Task: estimate the HSE06@PBE result for orthorhombic W₃MoO₁₂ (space group Pmm2) (ε_biax = +1.5% in the (100) plane, all other strains zero).
Answer: computed E_gap 1.97 eV

Task: estimate the HSE06@PBE result for a freestanding sheet of GeSb₂S₂Te₂ (strained -0.8% along both in-plane axes).
Answer: computed E_gap 1.32 eV

Q: What does PBE+D3 give for monoclinic In₂Ga₂P₃Sb (space group Cm)?
A: The computed E_gap is 0.00 eV.

Task: estimate the DFT (PBE) result for monoclinic Li₄Cd₂PbGeS₈ (space group Pm) (P = 0.5 GPa).
Answer: computed E_gap 1.47 eV

Task: estimate the optB88-vdW result for hexagonal manganese phosphide (MnP) (space group P6₃/mmc) (remark: not the ground state).
Answer: computed E_gap 0.00 eV
When MnP (Pnma) is measured, the band gap is 0 eV (a metal, no gap).

Q: What does r2SCAN meta-GGA give for rhombohedral TiTa₂Nb₂N₅ (space group R3m) (P = 12 GPa)?
A: The computed E_gap is 0.00 eV.

Task: estimate the DFT-LDA result for tetragonal TiTaCo₆ (space group P4/mmm) (biaxially strained by +1.5% in the (100) plane).
Answer: computed E_gap 0.00 eV

Task: estimate the r2SCAN meta-GGA result for spinel CoNi2S4 (space group Fd-3m) (at 12 GPa).
Answer: computed E_gap 0.00 eV
When CoNi2S4 (spinel, Fd-3m) at ambient pressure is measured, the band gap is 0 eV (metallic, no gap).

Q: What does DFT-LDA give for hexagonal Mn₂AsCl (space group P-6m2)?
A: The computed E_gap is 0.66 eV.

Task: estimate the PBE+D3 result for wurtzite zinc oxide (under uniaxial strain of +1.5% in the [11-20] direction).
Answer: computed E_gap 0.93 eV
In experiments on unstrained ZnO (adamantine, P63mc), the band gap is 3.3 eV (300 K).

Q: What does LDA (VWN) give for CoNi2Cu3 (space group Pmmm) (-1% uniaxial strain along [010])?
A: The computed E_gap is 0.00 eV.

Task: estimate the PBEsol+D3(BJ) result for trigonal MgCdZn₂S₄ (space group P3m1).
Answer: computed E_gap 1.54 eV